crystal, symmetry, case, method, remark, result, experiment
O4SiZn2, "I-42d, #122", "zirconium-on-zinc substitution (Zr_Zn), site fraction 1/8", HSE12s, -, calculated gap between filled and empty levels 2.759 eV, -
MgSc2Pd4Sn, R-3m, "(11-20) surface, 9.1 Å film", HISS, -, work function 3.9 eV, -
wurtzite InN, P63mc, "Bi substituting for In, 1 in 18", SG4, -, substitution energy 1.8 eV, -
CaInMg, "Pnma, #62", -, MACE-MPA-0 (machine-learned potential), -, volume 28 Å³ per atom, -
Ni8ZnHg5Ge2, Amm2, -, DFT (r2SCAN), doubtful: the cell and its end members may not have kept one structure, energy of mixing from Ni4Zn3Ge and Ni4Hg3Ge in the I4/mmm structure 32.45 meV/atom, -
HRbS, "P21/m, #11", -, hybrid DFT (HSE06), -, calculated smallest direct gap 4.193 eV, -
HfN2Zr3, "Cmmm, #65", "molybdenum-on-hafnium substitution (Mo_Hf), site fraction 1/4", DFT (r2SCAN), -, lattice constant a 7.513 Å; lattice constant b 7.658 Å; lattice constant c 6.550 Å; mean distance from the doped site to its 3 nearest neighbours 2.198 Å; change in volume per atom -1.529 %, -
In3S6Sb, "P21/m, #11", "(010)-oriented surface, 7.7 Å thick film", MACE-MPA-0 (machine-learned potential), -, surface energy 0.2 J/m², -
alpha-CsO4Re, -, "(001)-oriented surface, 7.3 Å thick film", DFT (LDA), -, electron affinity 3.2 eV, -
Cs2MgCdBi2, P-4m2, "neutral Cs vacancy, 24-atom cell", DFT-PBEsol, -, density of states within about 0.4 eV of the Fermi level 0.332 states/eV per atom, -
FeTi3, "Pm-3n, #223", -, r2SCAN+rVV10, -, calculated band gap 0.0 eV, -
ordered ReO3-type F6FeZr, -, "neutral missing fluorine atom (v_F), 32-atom supercell", DFT (r2SCAN), -, net spin moment of the cell 15 μB; largest spin moment on one atom 3.586 μB, -
GdOPZn, "R-3m, #166", "(11-20)-oriented surface, 3.9 Å thick film", MACE-MPA-0 (machine-learned potential), -, surface energy 1.0 J/m², -
FeGa4Rh5, "P4/mmm, #123", "(101)-oriented surface, 11.7 Å thick film", r2SCAN+rVV10, -, density of states within about 0.2 eV of the Fermi level 0.322 states/eV per atom; spin polarisation near the Fermi level -10.76 %; largest spin moment on one atom 3.463 μB, -
B5In2N7, "Cm, #8", "silicon-on-boron substitution (Si_B) (site 4 of 5), site fraction 1/15", PBE0-1/3, -, calculated widest gap near the Fermi level 1.612 eV; calculated gap between filled and empty levels 1.612 eV; largest spin moment on one atom 0.115 μB, -
AsIn4Sb3, "P-1, #2", "neutral indium on the antimony site (In_Sb) (site 1 of 2), 32-atom supercell", DFT (LDA), -, density of states within about 0.4 eV of the Fermi level 0.503 states/eV per atom, -
PtNiSb4, P2/m, "(110) surface, 12.6 Å film", WC, -, density of states within about 0.2 eV of the Fermi level 0.330 states/eV per atom, -
C3N2Zr5, "C2/m, #12", "molybdenum-on-zirconium substitution (Mo_Zr) (site 3 of 3), site fraction 1/15", DFT (r2SCAN), -, density of states within about 0.4 eV of the Fermi level 0.243 states/eV per atom, -
Co2NiSi2Ti, "P21/m, #11", "(010)-oriented surface, 3.6 Å thick film", DFT-PBEsol, -, density of states within about 0.2 eV of the Fermi level 0.943 states/eV per atom, -
RbClF, I4/mmm, "(001) surface, 9.2 Å film", rSCAN, doubtful: it includes the strain energy of another functional's geometry, surface energy 0.2 J/m², -
AsCaMg2P, "Cmmm, #65", -, hybrid DFT (HSE06), -, energy of formation -0.8 eV per atom, -
IrMn2O4, "Cmmm, #65", -, rSCAN, -, density of states within about 0.4 eV of the Fermi level 0.337 states/eV per atom; spin polarisation near the Fermi level 73.49 %; largest spin moment on one atom 4.257 μB, -
CaYAgS3, P21/m, -, MACE-MPA-0 (machine-learned potential), without LO-TO splitting, top optical phonon 288 cm⁻¹, -
C2InPTi4, "P-6m2, #187", "tantalum-on-titanium substitution (Ta_Ti) (site 2 of 2), site fraction 1/16", DFT (r2SCAN), -, substitution energy 0.3 eV, -
Ga2Al2PSbAs2, Pm, -, PET-OMat-S (machine-learned potential), -, longitudinal speed of sound in a polycrystal 5.146 km/s; transverse speed of sound in a polycrystal 2.996 km/s; elastic Debye temperature 341.2 K, -
Ag5MgY2, "I4/mmm, #139", "neutral missing silver atom (v_Ag) (next to 8 Ag, 2 Mg and 4 Y), 32-atom supercell", r2SCAN+D3(BJ), -, density of states within about 0.4 eV of the Fermi level 0.510 states/eV per atom, -
HfNb5Ta4, "P4/mmm, #123", "(110)-oriented surface, 9.3 Å thick film", PET-OMat-S (machine-learned potential), -, surface energy 1.9 J/m², -
FeMo3Nb4, "Pmmm, #47", "chromium-on-molybdenum substitution (Cr_Mo) (14-fold site), site fraction 1/12", DFT (r2SCAN), doubtful, net spin moment of the cell 5.737 μB, -
Cu2O5Y2, "Pnma, #62", "gold-on-copper substitution (Au_Cu) (4-fold site), site fraction 1/8", hybrid DFT (HSE06), -, calculated widest gap near the Fermi level 2.225 eV; calculated gap between filled and empty levels 0.073 eV, -
ZrCuSi, Pnma, "(001) surface, 7.2 Å film", DFT (r2SCAN), -, mean distance to the nearest neighbour 2.516 Å; distance between the film's outermost nuclei 6.189 Å; shortest distance between two atoms 2.393 Å, -
Br6CaTh, "Pmma, #51", -, DFT (LDA), doubtful: it includes the strain energy of another functional's geometry, energy of formation -2.2 eV per atom, -
Ba2ZrTiO6, Fm-3m, "neutral Ti interstitial, 40-atom cell", DD-RSH-CAM, "doubtful: the moment doesn't fit the electron count, so bands are partly filled on this k-mesh", calculated widest gap near the Fermi level 2.667 eV; calculated gap between filled and empty levels 0.000 eV; net spin moment of the cell 2.5 μB; largest spin moment on one atom 1.442 μB, "undoped Ba2ZrTiO6 (alloy, Pm-3m): band gap = 3.3 eV (diffuse reflectance)"